In2NP (space group R3m) by PET-OMAD-S (machine-learned potential) (remark: without LO-TO splitting) -> highest zone-center phonon frequency 487 cm-1
In2GaN3 (space group P-3m1) by GGA-PBEsol (remark: without LO-TO splitting) -> highest zone-center phonon frequency 560 cm-1
L12 Pt3In (space group Pm-3m) by PET-OMAD-S (machine-learned potential) (remark: without LO-TO splitting) -> highest zone-center phonon frequency 184 cm-1
MgAgSn (space group F-43m) by DFT-LDA (remark: without LO-TO splitting) -> highest zone-center phonon frequency 204 cm-1
ScInN2 (space group P-4m2) by GGA-PBE (remark: without LO-TO splitting) -> highest zone-center phonon frequency 572 cm-1
InAl2N3 (space group I-4m2), (001) in-plane biaxial strain of -4.5% by GGA-PBEsol (remark: without LO-TO splitting) -> highest zone-center phonon frequency 782 cm-1
ScMgGe (space group P63/mmc) by SevenNet-l3i5 (machine-learned potential) (remark: without LO-TO splitting) -> highest zone-center phonon frequency 274 cm-1
antifluorite dilithium sulfide (space group Fm-3m), 1.5 GPa by GGA-PBEsol (remark: without LO-TO splitting) -> highest zone-center phonon frequency 400 cm-1; vs lab value: Li2S (Fm-3m) at ambient pressure: highest zone-centre phonon = 373 cm⁻¹ (powder, Raman spectroscopy)
B2 W0.5Mo0.5 by r²SCAN (remark: without LO-TO splitting) -> highest zone-center phonon frequency 187 cm-1
Hf2TiNbN4 (space group I-4m2) by SevenNet-l3i5 (machine-learned potential) (remark: without LO-TO splitting) -> highest zone-center phonon frequency 516 cm-1
half-Heusler HfNiSi, 8 GPa by PET-OMat-S (machine-learned potential) (remark: without LO-TO splitting) -> highest zone-center phonon frequency 330 cm-1
marcasite-type RuAs2 (space group Pnnm), at 4 GPa by GGA-PBEsol (remark: without LO-TO splitting) -> highest zone-center phonon frequency 315 cm-1
WIr2Cu (space group P4/mmm) by r²SCAN (remark: without LO-TO splitting) -> highest zone-center phonon frequency 233 cm-1
Ga3NP2 (space group I-4m2) by GGA-PBEsol (remark: without LO-TO splitting) -> highest zone-center phonon frequency 480 cm-1
rock-salt ZrC (space group Fm-3m), at 4 GPa by GGA-PBE (remark: without LO-TO splitting) -> highest zone-center phonon frequency 433 cm-1; vs lab value: ZrC (Fm-3m) at ambient pressure: zone-centre TO phonon = 13 THz (zone-centre optical mode, TO and LO not distinguished)
rocksalt titanium(IV) carbide, (110) in-plane biaxial strain of -0.8% by GGA-PBEsol (remark: without LO-TO splitting) -> highest zone-center phonon frequency 563 cm-1
InAl2As3 (space group P3m1) by PET-OMAD-S (machine-learned potential) (remark: without LO-TO splitting) -> highest zone-center phonon frequency 357 cm-1
WSi2C3 (space group I-4m2) by GGA-PBEsol (remark: without LO-TO splitting) -> highest zone-center phonon frequency 787 cm-1
CsCl-type NiGa by GGA-PBEsol (remark: without LO-TO splitting) -> highest zone-center phonon frequency 214 cm-1
ordered AlAs0.5Sb0.5 (space group P-4m2), uniaxially strained by +2.4% along [001] by GGA-PBEsol (remark: without LO-TO splitting) -> highest zone-center phonon frequency 356 cm-1
Ru2GeSi (space group P4/mmm) by PET-OMat-S (machine-learned potential) (remark: without LO-TO splitting) -> highest zone-center phonon frequency 399 cm-1
BeZnS2 (space group P-4m2), uniaxially strained by -3.6% along [100] by GGA-PBEsol (remark: without LO-TO splitting) -> highest zone-center phonon frequency 584 cm-1
TiNbCN (space group P4/mmm) by r²SCAN (remark: without LO-TO splitting) -> highest zone-center phonon frequency 597 cm-1
AgAl (space group P-3m1) by PET-OMAD-S (machine-learned potential) (remark: without LO-TO splitting) -> highest zone-center phonon frequency 320 cm-1